Simulation summary

Task: estimate the r2SCAN result for monoclinic Co5Pt2 (space group C2/m).
Answer: mean atomic volume 12 Å³ per atom

Task: estimate the r2SCAN result for Y4Zn3Al (space group Pmmm).
Answer: mean atomic volume 23 Å³ per atom

Q: What does HSEsol give for triclinic CaMg15Cd8Te8Se16 (space group P1)?
A: The mean atomic volume is 29 Å³ per atom.

Task: estimate the r2SCAN+U result for monoclinic LuCu4Al7O16 (space group P2/m).
Answer: mean atomic volume 10 Å³ per atom

Experimentally, Ni6MnO8 (Fm-3m) has a volume of 9.60 Å³/atom (diffraction).
Task: estimate the r2SCAN+U result for murdochite-type Ni6MnO8 (space group Fm-3m).
Answer: mean atomic volume 10 Å³ per atom

In the lab, MoO3 (Pnma) shows a volume of 12.69 Å³/atom (diffraction).
Q: What does r2SCAN+rVV10 give for α-MoO3?
A: The mean atomic volume is 12 Å³ per atom.

In the lab, Mg3As2 (Pn-3m) shows a volume of 22.70 Å³/atom (diffraction).
Q: What does r2SCAN+rVV10 give for trigonal Mg3As2 (spin polarisation off)?
A: The mean atomic volume is 21 Å³ per atom.

Task: estimate the r2SCAN result for TmPt2Cu (space group P4/mmm).
Answer: mean atomic volume 16 Å³ per atom

Task: estimate the r2SCAN result for trigonal LaCuZnP2 (space group P3m1).
Answer: mean atomic volume 19 Å³ per atom

Measurements on CaNiSi2O6 (C2/c) find a volume of 10.88 Å³/atom (diffraction).
Q: What does r2SCAN give for monoclinic CaNiSi2O6 (space group C2/c)?
A: The mean atomic volume is 11 Å³ per atom.

Task: estimate the r2SCAN result for hexagonal Sc3Al (space group P63/mmc).
Answer: mean atomic volume 22 Å³ per atom

Q: What does r2SCAN give for triclinic Cu16Zn7FeSn8Se24S8 (space group P1)?
A: The mean atomic volume is 22 Å³ per atom.

Q: What does r2SCAN+rVV10 give for monoclinic ordered HgTe0.5S0.5 (space group Cm)?
A: The mean atomic volume is 30 Å³ per atom.

Task: estimate the r2SCAN result for orthorhombic ScReSi (space group Pnma).
Answer: mean atomic volume 16 Å³ per atom

Task: estimate the r2SCAN result for monoclinic PrNi3Sb2 (space group C2/m).
Answer: mean atomic volume 18 Å³ per atom

Q: What does r2SCAN give for NbMo15 (space group Pm-3m) (no spin)?
A: The mean atomic volume is 16 Å³ per atom.

Q: What does r2SCAN give for SrPtSi3 (space group I4mm)?
A: The mean atomic volume is 18 Å³ per atom.

Task: estimate the r2SCAN result for tetragonal AgAlSnS4 (space group P4322).
Answer: mean atomic volume 21 Å³ per atom

In experiments on NaAuSn (Pnma), the volume is 22.83 Å³/atom (diffraction).
Task: estimate the r2SCAN result for orthorhombic NaAuSn (space group Pnma).
Answer: mean atomic volume 23 Å³ per atom

Task: estimate the r2SCAN+rVV10 result for tetragonal CaCr4C4 (space group I4/m).
Answer: mean atomic volume 11 Å³ per atom

Task: estimate the r2SCAN result for monoclinic Pd6C (space group C2/c).
Answer: mean atomic volume 14 Å³ per atom

Q: What does r2SCAN give for orthorhombic Y2Te3 (space group Fddd)?
A: The mean atomic volume is 35 Å³ per atom.

Task: estimate the r2SCAN+rVV10 result for triclinic PdW7Se16 (space group P1).
Answer: mean atomic volume 21 Å³ per atom

Q: What does r2SCANh give for laihunite (Fe3Si2O8)?
A: The mean atomic volume is 11 Å³ per atom.

Task: estimate the r2SCAN result for monoclinic Ag8In8NTe15 (space group C2).
Answer: mean atomic volume 32 Å³ per atom

Q: What does r2SCAN+rVV10 give for MgHg2CdSe4 (space group I-42m)?
A: The mean atomic volume is 28 Å³ per atom.

Measurements on Si3N4 (P63/m) find a volume of 10.42 Å³/atom (diffraction).
Task: estimate the r2SCAN result for β-Si3N4 (space group P63/m).
Answer: mean atomic volume 10 Å³ per atom

Q: What does r2SCAN give for Mg4Pt2AlSi (space group P-6m2)?
A: The mean atomic volume is 17 Å³ per atom.

Task: estimate the vdW-DF-cx result for rhombohedral ordered SnTe0.8Se0.2 (space group R-3m).
Answer: mean atomic volume 30 Å³ per atom

Q: What does r2SCAN give for rhombohedral Ca3MgPt8 (space group R-3m)?
A: The mean atomic volume is 19 Å³ per atom.

Task: estimate the r2SCAN+rVV10 result for tetragonal ordered MgSe0.2S0.8 (space group I4/mmm).
Answer: mean atomic volume 18 Å³ per atom

Task: estimate the r2SCAN result for orthorhombic La4Rh3Au (space group Pmm2).
Answer: mean atomic volume 25 Å³ per atom